Computed values

At the WC level, GaAlP2 (R3m) (at 3 GPa) shows a cell volume per atom of 20 Å³ per atom.
According to DFT (PBEsol), PtPd<sub>2</sub>Li (No. 123) has an elastic Debye temperature θ<sub>D</sub> of 318.7 K.
According to DFT (r2SCAN), MgScPtRh (No. 216) (remark: doubtful) has a density of states within about 0.2 eV of the Fermi energy of 0.415 states/eV per atom.
At the WC level, Ca2SiGeO6 (Fm-3m) (remark: doubtful: it includes the strain energy of another functional's geometry) shows a mixing enthalpy with respect to Pm-3m CaSiO<sub>3</sub> and Pm-3m CaGeO<sub>3</sub> of 1.822 meV atom⁻¹.
At the hybrid DFT (HSE06) level, Pd<sub>3</sub>Ge (No. 221) (same cell size and shape as Pd<sub>3</sub>Sn) shows a calculated band gap of 0.0 eV.
According to DFT (PBEsol), fluorite-type PtSn<sub>2</sub> (No. 225) ((111)-plane biaxial strain: +2%) has a density of states within about 0.2 eV of the Fermi energy of 0.370 states/eV per atom, an average Fermi velocity of 8.441 10⁵ m/s, an energy difference ΔE with respect to the unstrained lattice of 7.867 meV atom⁻¹ and a mean biaxial stress (tension positive) of 2.726 GPa.
At the DFT (PBEsol) level, LaPdGe<sub>2</sub>Sn (No. 107) shows a density of states within about 0.2 eV of the Fermi energy of 0.267 states/eV per atom, a G<sub>H</sub> of 28.16 GPa, a Young's modulus E in the Hill approximation of 76.66 GPa, an elastic constant C<sub>11</sub> of 126.1 GPa, an elastic constant C<sub>12</sub> of 88.86 GPa and an elastic constant C<sub>13</sub> of 67.87 GPa.
At the MACE-MPA-0 (machine-learned potential) level, Zn<sub>2</sub>ZrO<sub>4</sub> (No. 12) shows a heat of formation of -2.3 eV per atom.
At the MN15-L level, ordered LaYP<sub>0.5</sub>Sb<sub>0.5</sub>Bi (No. 10) shows a density of states within about 0.4 eV of the Fermi energy of 0.204 states/eV per atom.
At the HISS level, NaRhSe<sub>2</sub> (No. 166) shows an elastic constant C<sub>13</sub> of 34.62 GPa, an elastic constant C<sub>33</sub> of 75.27 GPa, an elastic constant C<sub>44</sub> of 24.42 GPa, a Poisson's ratio (Voigt–Reuss–Hill average) of 0.272, a longitudinal sound speed in the polycrystalline material of 4.303 km s⁻¹ and a polycrystalline shear wave velocity of 2.409 km s⁻¹.
According to DFT (PBEsol), LiBaN (Pnma) (remark: without LO-TO splitting) has an ω<sub>max</sub>(Γ) of 589 cm⁻¹.
According to optB88-vdW, RbAg<sub>2</sub>AuS<sub>2</sub> (No. 12) ((010)-plane biaxial strain: -1.6%) (remark: doubtful: it relaxed to a cell whose proportions differ from the given one's by over 8%) has a calculated band gap of 1.6 eV.
According to DFT (r2SCAN), B<sub>3</sub>NP<sub>2</sub> (No. 44) (+2.4% [001] uniaxial strain) (remark: without LO-TO splitting) has an ω<sub>max</sub>(Γ) of 942 cm⁻¹.
At the PET-MAD-S 1.6 (machine-learned potential) level, LiBaP (No. 187) (remark: without LO-TO splitting) shows an ω<sub>max</sub>(Γ) of 359 cm⁻¹.
According to hybrid DFT (HSE06), BaAgAuF6 (C2) (shear strain of +4.5% between the [001] and [010] directions) has a calculated lowest direct band-gap energy E<sub>dir</sub> of 2.738 eV, an energy difference ΔE with respect to the unstrained lattice of -0.114 meV atom⁻¹ and a shearing stress of -0.041 GPa.
According to DFT (PBEsol), Cu<sub>3</sub>Si<sub>2</sub> (No. 166) has a heat of formation of 0.0 eV per atom.
According to PET-OMAD-S (machine-learned potential), InHCl (No. 139) (remark: doubtful: it relaxed to a cell whose proportions differ from the given one's by over 8%; without LO-TO splitting) has an ω<sub>max</sub>(Γ) of 4123 cm⁻¹.
At the DFT (r2SCAN) level, ordered AlP<sub>0.25</sub>As<sub>0.5</sub>Sb<sub>0.25</sub> (No. 121) (+1% [100] uniaxial strain) (remark: without LO-TO splitting) shows an ω<sub>max</sub>(Γ) of 408 cm⁻¹.
According to DFT (PBEsol), PbHg<sub>2</sub>S<sub>3</sub> (No. 9) (remark: doubtful: the cell's symmetry or starting geometry may have kept it from a lower structure) has a heat of formation of -0.2 eV per atom.
According to r2SCAN+rVV10, NaCl-type mercury(II) oxide has a density of states within about 0.2 eV of the Fermi energy of 0.369 states/eV per atom and an average Fermi velocity of 3.033 10⁵ m/s.
According to DFT (r2SCAN), Nb<sub>2</sub>Mo<sub>2</sub>CN<sub>3</sub> (No. 156) has a lattice parameter along the a axis of 2.899 Å, a unit-cell edge length c of 11.54 Å, a mass density of 8.535 g/cm3 and a mean distance to the closest neighbouring atom of 2.177 Å.
At the hybrid DFT (HSE06) level, Cs<sub>2</sub>KZrOH<sub>5</sub> (No. 107) (under uniaxial strain of +1% in the [100] direction, other dimensions fixed) shows a calculated lowest direct band-gap energy E<sub>dir</sub> of 3.764 eV.
At the PET-OMat-S+D3(BJ) (machine-learned potential) level, stannite Cu2CdGeSe4 (I-42m) (remark: without LO-TO splitting) shows an ω<sub>max</sub>(Γ) of 267 cm⁻¹. When Cu2CdGeSe4 (Pmn21) is measured, the highest zone-centre phonon is 277 cm⁻¹ (powder, 295 K, micro-Raman).
At the PBEsol+SOC level, TiNbZn<sub>2</sub> (No. 123) (+1% [100] uniaxial strain) shows a density of states within about 0.2 eV of the Fermi energy of 0.687 states/eV per atom and an average Fermi velocity of 3.734 10⁵ m/s.